We ran PBEsol on SrLaAuSTe$_{2}$ [Cmcm, #63] and found that its volume per atom is 28 Å^3/atom. We ran LDA on Y$_{2}$PdGe [Amm2, #38] and found that its volume per atom is 22 Å^3/atom. We ran PBEsol on MgTaGe [P4/nmm, #129] and found that its volume per atom is 18 Å^3/atom. When t-hafnium oxide is calculated with LDA+SOC, the volume per atom is 11 Å^3/atom. Measurements on HfO2 (P21/c) find a volume of 11.53 Å³/atom (diffraction). We ran r2SCAN on Lu$_{4}$C$_{3}$ [I$\bar{4}$3d, #220] and found that its volume per atom is 16 Å^3/atom. When Sb4SSeTe4 [Pm] is calculated with PET-OMAD-S+D3(BJ) (machine-learned potential), the volume per atom is 27 Å^3/atom. We ran PET-OMat-S (machine-learned potential) on Ti$_{6}$SnTe$_{2}$ [P$\bar{6}$2m, #189] and found that its volume per atom is 19 Å^3/atom. We ran LDA on MgAg$_{2}$Al$_{2}$ [C2/m, #12] (under 3 GPa pressure) and found that its volume per atom is 16 Å^3/atom. We ran BEEF-vdW on MgTl$_{2}$Se$_{4}$ [R$\bar{3}$m, #166] and found that its volume per atom is 31 Å^3/atom. When BaCaSb [P4/nmm, #129] is calculated with SOGGA, the volume per atom is 35 Å^3/atom. We ran PBEsol on HfZrN$_{2}$O [I4mm, #107] and found that its volume per atom is 17 Å^3/atom. We ran MS-PBEl on Nb$_{2}$CoSi$_{2}$ [Immm, #71] and found that its volume per atom is 14 Å^3/atom. We ran HSE06 on KIrS2 [R3m] (-1.5% uniaxial strain along [0001]) and found that its volume per atom is 20 Å^3/atom. When YNi$_{4}$Si [Cmmm, #65] is calculated with r2SCAN+rVV10, the volume per atom is 13 Å^3/atom. When HfSnS4 [P-3m1] (+1% biaxial strain in the (0001) plane) is calculated with r2SCAN+D3(BJ), the volume per atom is 23 Å^3/atom. We ran r2SCAN on CsReCl$_{6}$ [R$\bar{3}$, #148] and found that its volume per atom is 29 Å^3/atom. When CsKZrF6 [P312] (-3% biaxial strain in the (10-10) plane) is calculated with r2SCAN, the volume per atom is 22 Å^3/atom. We ran HSE06 on Ga$_{4}$PN$_{3}$ [Pm$\bar{3}$m, #221] and found that its volume per atom is 11 Å^3/atom. When La$_{2}$Rh$_{3}$Pt [R$\bar{3}$m, #166] is calculated with HSE06, the volume per atom is 19 Å^3/atom. When NbOBr2 [C2] is calculated with rVV10, the volume per atom is 23 Å^3/atom. When MgYIr$_{2}$Ga$_{2}$ [P$\bar{3}$m1, #164] (ε$_{biax}$ = +2% in the (0001) plane) is calculated with HSE06, the volume per atom is 18 Å^3/atom. We ran OFR2 on Ti$_{2}$NbSi$_{2}$ [P4/mbm, #127] (uniaxially strained by +3% along [110]) and found that its volume per atom is 15 Å^3/atom. When CdZr3N [Pmmm] is calculated with MACE-MPA-0 (machine-learned potential), the volume per atom is 19 Å^3/atom. We ran r2SCAN+SOC on ordered Nb$_{0.5}$Ta$_{0.5}$B [Pmc2$_{1}$, #26] and found that its volume per atom is 11 Å^3/atom.